1. Z phase (NbCrN), (100)-oriented surface, film 6.0 angstroms in thickness: DFT-LDA DOS near EF (about ±0.2 eV) 0.832 states/eV per atom
2. LiMg2Ag3 (P-3m1): GGA-PBE volume per atom 18 A^3/atom
3. AlGaBP3 (Pm): GGA-PBE formation energy -0.3 eV atom⁻¹
4. A-type Lu2O3 (P-3m1): vdW-DF-C09 formation energy -3.8 eV atom⁻¹ [measured: Lu2O3 (body-centred cubic, Ia-3): formation enthalpy = -448.9 kcal/mol (298.15 K)]
5. willemite-II Si3N4 (I-43d), neutral vacant Si site, 28-atom host supercell, N-rich regime: GGA-PBEsol defect formation enthalpy ΔHf 8.1 eV
6. In3Se2S (Cm), freestanding sheet, 1 layer thick: PET-OMAD-S+D3(BJ) (machine-learned potential) formation energy -0.4 eV atom⁻¹
7. Ti4CN3 (Pm-3m): r²SCAN+rVV10 formation energy -1.8 eV atom⁻¹
8. TaTi2SnSe8 (P2/m), neutral Li at an interstitial site, 24 atoms per supercell, pure elements as reference: r²SCAN (remark: doubtful: it includes the strain energy of another functional's geometry) defect formation enthalpy ΔHf -1.7 eV
9. ZrTiO4, (100)-oriented film, thickness ≈ 10 Å: HSE electron affinity χ 3.4 eV
10. In2NAs (R3m), under -2% of biaxial strain in the (0001) plane (on the ordered crystal's own axes): PBE+D3(BJ) DOS near EF (about ±0.4 eV) 0.211 states/eV per atom
11. Al6P5As (Pmm2), neutral vacant P site (site 2 of 3), 24 atoms per supercell: PBE+D3 (remark: doubtful: the moment doesn't fit the electron count, so bands are partly filled on this k-mesh) theoretical max. energy gap near EF 0.517 eV, theoretical energy of the lowest unoccupied state relative to the highest occupied state 0.000 eV
12. MgSnN2 (P3m1): GGA-PBEsol lattice constant a 3.420 angstrom, c 5.543 angstrom
13. Mg2Cd4Te5S (Cm): r²SCAN average electron effective mass 0.15 m₀
14. PdAu, (11-20) film, about 7 Å thick ({110} on the underlying cubic axes), with Ag for the outermost Pd: GGA-PBE ⟨dNN⟩ 2.835 angstrom, thickness d from the bottommost to the topmost atom 5.812 angstrom, substituent–host NN distance in the slab 2.834 angstrom
15. CoNiTe2 (P-3m1): GGA-PBE lattice constant a 3.997 angstrom, c 5.295 angstrom
16. Y2TaNbO8 (Immm): AM05 direction-averaged hole mass mh (harmonic mean) 2.370 m₀
17. VZr2NbO8 (I-4): r²SCAN density 5.788 g cm⁻³, ⟨dNN⟩ 1.954 angstrom, lattice constant a 5.005 angstrom, average distance from Zr to its 8 nearest neighbors 2.206 angstrom
18. Hf2Ti2AlN3 (P63/mmc), As at the N position (next to 6 Hf), 16.7% As-doped: GGA-PBE DOS near EF (about ±0.4 eV) 0.390 states/eV per atom
19. WMoGe2Si2, (100)-oriented film, thickness t ≈ 8 Å (ordered-cell indices), V substitution at the outermost Ge sites: DFT-LDA net magnetization 0.1 Bohr magnetons per atom
20. YScInN3 (Pmmm), neutral vacant In site (site 2 of 2), 24 atoms per supercell: GGA-PBE (remark: doubtful: the moment doesn't fit the electron count, so bands are partly filled on this k-mesh) total magnetic moment per cell 2.819 μ_B, largest local magnetic moment (spin contribution) 0.374 μ_B
21. alpha-LiBi(110) surface, film 7.1 angstroms in thickness: r²SCAN+D3(BJ) theoretical energy gap 0.0 eV [measured: bulk LiBi (P4/mmm): band gap = 0 eV (a metal, no gap)]
22. TaAl(010) surface (Cmmm), film 14.8 angstroms in thickness: DFT-LDA (remark: doubtful: it includes the strain energy of another functional's geometry) E_surf 2.3 J m⁻²
23. LaAgAl3 (I4mm), (100) surface, 6.6 Å film: DFT-LDA WF 3.9 eV
24. Ti4Ni4Si3Ge (P-43m): MACE-MPA-0+D3(BJ) (machine-learned potential) bulk modulus B0 157 GPa